First-principles data

When Ga2In4As3Sb3 [Cm] is calculated with DFT-PBE, the volume is 30.7 A^3/atom.
When a neutral S vacancy (site 2 of 4) in WMo2VS8 [Imm2] (24-atom cell, from the pure elements) is calculated with PBE+D3(BJ), the formation energy E_f is 3.01 eV.
We ran PBE+D3(BJ) on In4Te2SeS [P3m1] and found that its calculated E_LUMO − E_HOMO is 0.129 eV.
We ran DFT-r2SCAN on the V_Zr^{0} defect in AlB2-type ZrB2 [P6/mmm] (24-atom simulation cell) and found that its electronic DOS in a window of about ±0.4 eV centered on the Fermi energy is 0.175 states/eV per atom.
When the (1 0 0) face of Pd2SrGe2 [I4/mmm] (6.5 Å slab) is calculated with DFT-r2SCAN, the electronic DOS in a window of about ±0.2 eV centered on the Fermi energy is 0.469 states/eV per atom.
When the Zn_Ni defect (next to 12 Ni) in Ni7Cu [Fm-3m] (substitution level 1/28) is calculated with DFT-PBEsol, the electronic DOS in a window of about ±0.4 eV centered on the Fermi energy is 1.406 states/eV per atom, the spin polarization P close to the Fermi level is -51.43 % and the largest on-site spin moment is 0.563 Bohr magnetons.
We ran DFT-HSE06 on FeMg2ClBr5 [P3m1] and found that its largest on-site spin moment is 3.678 Bohr magnetons.
We ran LAK on the Lu_Y^{0} defect (site 3 of 3) in LuY3La2O9 [Cm] (30-atom simulation cell) and found that its calculated widest band gap in the vicinity of the Fermi level is 4.212 eV and its calculated E_LUMO − E_HOMO is 4.212 eV.
When In3AlSc2N6 [C2/m] is calculated with PET-MAD-S 1.6 (machine-learned potential), the volume is 11.4 A^3/atom.
We ran DFT-r2SCAN on an isolated sheet of SnHfS3Se and found that its ΔE_mix vs. isostructural 2D Sn2S3Se and 2D Hf2S3Se is 56.13 meV/atom.
When the O_i^{0} defect in rutile SnO2 [P4_2/mnm] (24-atom supercell at +3% equibiaxial strain parallel to (001), O-rich growth conditions) is calculated with DFT-PBE, the formation energy E_f is 2.30 eV.
We ran HSE06@PBE on the (11-20) face of Zn2PI [P3m1] (6.1 Å slab) and found that its electron affinity (EA) is 3.22 eV.
When PbSnSb2 [P-6m2] is calculated with DFT (LDA), the calculated band-gap energy is 0.00 eV.
Measurements on InPS4 (I-4) find a band gap of 3.44 eV. When InPS4 [I-4] is calculated with DFT-HSE06, the calculated widest band gap in the vicinity of the Fermi level is 3.419 eV and the calculated E_LUMO − E_HOMO is 3.419 eV.
When NbTiSrBaO6 [Pmmm] is calculated with DFT-PBEsol, the isotropic aggregate V_S is 4.151 km s⁻¹ and the elastic Debye temperature θ_D is 588.5 K.
When TaGaO4 [Cmc2_1] is calculated with revPBE, the volume is 13.2 A^3/atom.
We ran PBE+D3(BJ) on the Al_Ga^{0} defect in ordered Ga0.2Al0.8N [R3m] (40-atom supercell, elemental reference states) (remark: doubtful: it includes the strain energy of another functional's geometry) and found that its formation energy E_f is -1.94 eV.
We ran revPBE on a (10-10)-oriented film of Ni (with a thickness of about 9 Å) and found that its electron work function is 4.64 eV.
We ran DFT-PBEsol on the (0 1 0) face of Si2CGe [Cm] (8.5 Å slab) and found that its electron affinity (EA) is 4.88 eV.
We ran DFT-r2SCAN on the (0 0 1) face of α-Ti3O5 (14.9 Å slab) (remark: doubtful: it includes the strain energy of another functional's geometry) and found that its specific surface energy is 1.40 J/m^2.
When SrCsI2Cl [Pm] is calculated with DFT-PBEsol (remark: doubtful: it includes the strain energy of another functional's geometry), the enthalpy of mixing ΔH_mix from the P1 end members CsSrCl3 and CsSrI3 is -3.313 meV/atom.
When the (11-20) face of ordered ZnS0.5Se0.5 [R3m] (3.9 Å slab) is calculated with DFT-PBEsol, the specific surface energy is 0.37 J/m^2.
When the V_O^{0} defect (site 2 of 4) in K6Si2O7 [P2_1/c] (30-atom simulation cell) is calculated with DFT-HSE06, the calculated widest band gap in the vicinity of the Fermi level is 3.309 eV and the calculated E_LUMO − E_HOMO is 3.309 eV.
When an isolated sheet of Bi3Sb3Se4Te5 [Cm] (1L) is calculated with PBE+D3(BJ), the average nearest-neighbor distance ⟨d_NN⟩ is 2.955 Å, the out-of-plane distance between the outermost atoms is 7.312 Å, the unit-cell parameter a is 4.192 Å and the unit-cell edge length b is 21.78 Å.